First-principles data

Crystal & Symmetry & System & Theory & Remark & Result & experimental value \\
\hline
orthorhombic FeGa2Pt5 & Cmmm & - & r2SCAN & - & elongation ratio of the Wulff shape 1.01; flatness of the Wulff construction 1.047; weighted surface energy of the Wulff shape 1.69 J m⁻²; formation energy at a particle size of 5 nm -0.307 eV per atom; equilibrium crystal shape (ECS) sphericity Ψ 0.95 & - \\
Sb8Se9S3 & P-1 & interstitial H & the study of a defect (r2SCAN+rVV10, against HSE06's band edges) & - & ΔE_f of the defect at midgap under optimal growth conditions for its formation 0.85 eV & - \\
HgCr2O4 & Fd-3m & - & r2SCAN+rVV10 & the magnetic order is undecided & largest atomic magnetic moment 2.46 μ_B; μ_0M_s 0.86 T; energetic preference for ferromagnetism over the lowest-lying alternative ordering 0.0 meV per magnetic atom & ordered moment = 1.74 μB (for Cr, assuming a single magnetic phase, at a low temperature, by neutron diffraction, on a polycrystal) \\
TaWNi6 & Pmm2 & - & r2SCAN & - & incompressibility 258 GPa & - \\
orthorhombic Ag2Bi2Ca & Cmcm & - & r2SCAN & - & average volume per atom 25.5 Å³ per atom & - \\
α-strontium metagermanate & - & - & r2SCAN0 & - & calculated band-gap energy 6.49 eV & band gap = 5.2 eV (optical transmission) \\
cubic nickel monoxide (NiO) & Fm-3m & (100) surface plane & RPBE & - & OH adsorption energy using the revised PBE functional of Hammer, Hansen and Nørskov 0.182 eV & - \\
monoclinic NiS4Zr2 & Cm & - & r2SCAN & - & average volume per atom 19.4 Å³ per atom & - \\
tetragonal As4Ga2MgSn & I-4 & - & r2SCAN+rVV10 & - & crystallographic density D_x 4.88 g/cm³; decomposition energy (negative if stable) 20 meV per atom; cohesive energy 3.35 eV per atom & - \\
(101) monoclinic TeTi5 surface & C2/m & - & r2SCAN & - & γ_surf 1.44 J m⁻² & - \\
orthorhombic CsGdTe3Zn & Cmcm & - & HSE06 & - & calculated minimum direct band gap 2.19 eV & band gap = 2.12 eV (orthorhombic, approximate) \\
Zn7BeIn8Al8O32 & Fmm2 & - & r2SCANh & - & net spin moment 0.00 μ_B/atom & - \\
(10-12) hexagonal Ge3Mn5 surface & P63/mcm & - & r2SCAN & on (10−12), next to Mn & r2SCAN E_act for NH3_ads dissociation 1.29 eV; r2SCAN NH3(g) dissociative chemisorption barrier 0.40 eV; E_ads(dissociated NH3, adjacent fragments, r2SCAN) -0.04 eV; energy of the NH3 dissociation transition state with the r2SCAN functional 0.402 eV & - \\
monoclinic Ca2O12Si4Zr & P21/m & - & r2SCAN & - & enthalpy of formation -3.27 eV per atom & - \\
(101) tetragonal GaNb5Sb2 surface & I4/mcm & - & the study of adsorption in HSE06 (starting from r2SCAN's structures) & - & oxygen adsorption energy calculated with the HSE06 hybrid functional -2.267 eV & - \\
cubic CdCr4MnS8 & F-43m & - & r2SCAN & - & net spin moment 0.50 μ_B/atom & - \\